| Crystal | Space group | Case | Theory | Remark | Result | expt. |
|---|---|---|---|---|---|---|
| HfSiC2 | P63mc | on the lattice of TiSiC2 | GGA-PBE | - | mean NN distance 1.906 Å; mean distance d_avg of the 4 nearest atoms from the Hf site 2.071 Å | - |
| orthorhombic CrWN2 | Pmm2 | shear strain of +3% between the [010] and [001] directions | GGA-PBE | doubtful | mean NN distance 2.104 Å; shortest center-to-vertex distance in the N coordination polyhedron 2.082 Å; first-shell N bond distance (max.) 2.158 Å | - |
| orthorhombic MgCdZn2O4 | Amm2 | uniaxially strained by +1.6% along [010], zero transverse strain | GGA-PBEsol | - | mean NN distance 1.997 Å; shortest center-to-vertex distance in the Cd coordination polyhedron 2.129 Å; first-shell Cd bond distance (max.) 2.231 Å | - |
| Zr3SiO8 | C2/m | on the lattice of Ti3SiO8 | GGA-PBE | - | mean NN distance 1.852 Å; mean distance d_avg of the 6 nearest atoms from the Zr site 2.024 Å | - |
| monoclinic Li2TiO3 | C2/c | using the Li2ZrO3 cell parameters | GGA-PBEsol | - | mean NN distance 2.063 Å; mean distance d_avg of the 6 nearest atoms from the Ti site 2.035 Å | - |
| orthorhombic Ga4PAsSb2 | Ama2 | using the In4PAsSb2 cell parameters | LDA | - | mean NN distance 2.593 Å; mean distance d_avg of the 4 nearest atoms from the Ga site 2.686 Å | - |
| orthorhombic VNbO4 | Pmma | uniaxially strained by +3% along [010], zero transverse strain | GGA-PBE | - | mean NN distance 1.886 Å; shortest center-to-vertex distance in the V coordination polyhedron 1.794 Å; first-shell V bond distance (max.) 2.091 Å | - |
| orthorhombic Re3Fe3Ni2 | Amm2 | using the Re3Fe3Pt2 cell parameters | GGA-PBEsol | - | mean NN distance 2.593 Å; mean distance d_avg of the 12 nearest atoms from the Ni site 2.663 Å | - |
| In | R-3m | - | LDA | doubtful | mean NN distance 3.043 Å; lattice constant c 6.667 Å; mean distance d_avg of the 6 nearest atoms from the In site 3.043 Å | - |
| YAl4N5 | R-3m | +2% biaxial strain in the (10-10) plane, other dimensions held | GGA-PBE | - | mean NN distance 2.117 Å; shortest center-to-vertex distance in the Y coordination polyhedron 2.336 Å; first-shell Y bond distance (max.) 2.341 Å | - |
| Sb | P63/mmc | - | r²SCAN | - | mean NN distance 3.303 Å; cell length a 3.441 Å; lattice constant c 5.277 Å; mean distance d_avg of the 12 nearest atoms from the Sb site 3.372 Å | a = 3.33, c = 5.23 Å (diffraction) |
| HfCd2 | Fd-3m | - | GGA-PBEsol | - | mean NN distance 2.936 Å; cell length a 7.853 Å; mean distance d_avg of the 6 nearest atoms from the Cd site 2.776 Å | - |
| trigonal GaAlN2 | P3m1 | uniaxially strained by +1.5% along [0001], zero transverse strain | GGA-PBE | - | mean NN distance 1.935 Å; shortest center-to-vertex distance in the Ga coordination polyhedron 1.954 Å; first-shell Ga bond distance (max.) 2.005 Å | - |
| orthorhombic PbPd3S4 | Pmmm | using the PbPt3S4 cell parameters | LDA | - | mean NN distance 2.358 Å; mean distance d_avg of the 4 nearest atoms from the Pd site 2.300 Å | - |
| orthorhombic SiGe3O8 | Immm | (001) in-plane biaxial strain of -3%, no out-of-plane cell relaxation | GGA-PBE | - | mean NN distance 1.804 Å; shortest center-to-vertex distance in the O coordination polyhedron 1.776 Å; first-shell O bond distance (max.) 1.944 Å | - |
| monoclinic Pt2NiPdGe2Si2 | Pm | shear strain of +4.5% between the [100] and [001] directions | GGA-PBEsol | - | mean NN distance 2.397 Å; shortest center-to-vertex distance in the Ge coordination polyhedron 2.388 Å; first-shell Ge bond distance (max.) 2.634 Å | - |
| Re2VS4Se2 | - | ultrathin sheet, +4% equibiaxial in-plane strain | GGA-PBEsol | - | mean NN distance 2.397 Å; thickness excluding van der Waals radii 3.115 Å; shortest center-to-vertex distance in the S coordination polyhedron 2.347 Å; first-shell S bond distance (max.) 2.442 Å | - |
| orthorhombic InGaAs2 | Pmn2_1 | using the InGaP2 cell parameters | r²SCAN | - | mean NN distance 2.410 Å; mean distance d_avg of the 4 nearest atoms from the As site 2.462 Å | - |
| orthorhombic Mo3Al | Immm | shear strain of +1.5% between the [010] and [001] directions | r²SCAN | - | mean NN distance 2.657 Å; shortest center-to-vertex distance in the Al coordination polyhedron 2.717 Å; first-shell Al bond distance (max.) 3.177 Å | - |
| rhombohedral ZrSn3Se8 | R-3m | using the ZrSn3S8 cell parameters | GGA-PBEsol | - | mean NN distance 2.661 Å; mean distance d_avg of the 3 nearest atoms from the Se site 2.678 Å | - |
| rhombohedral GaInO3 | R3c | using the ScInO3 cell parameters | GGA-PBEsol | - | mean NN distance 2.016 Å; mean distance d_avg of the 6 nearest atoms from the Ga site 2.112 Å | - |
| orthorhombic ScGaN2 | Pna2_1 | using the ScAlN2 cell parameters | GGA-PBE | - | mean NN distance 1.963 Å; mean distance d_avg of the 4 nearest atoms from the Ga site 1.947 Å | - |
| LiYAgP2 | Pmmm | +2% uniaxial strain along [010], other dimensions held | GGA-PBEsol | - | mean NN distance 2.513 Å; shortest center-to-vertex distance in the P coordination polyhedron 2.214 Å; first-shell P bond distance (max.) 2.214 Å | - |
| rhombohedral Zn5S2Se2Te | R3m | (0001) in-plane biaxial strain of +1.6%, no out-of-plane cell relaxation | GGA-PBEsol | - | mean NN distance 2.414 Å; shortest center-to-vertex distance in the Se coordination polyhedron 2.438 Å; first-shell Se bond distance (max.) 2.467 Å | - |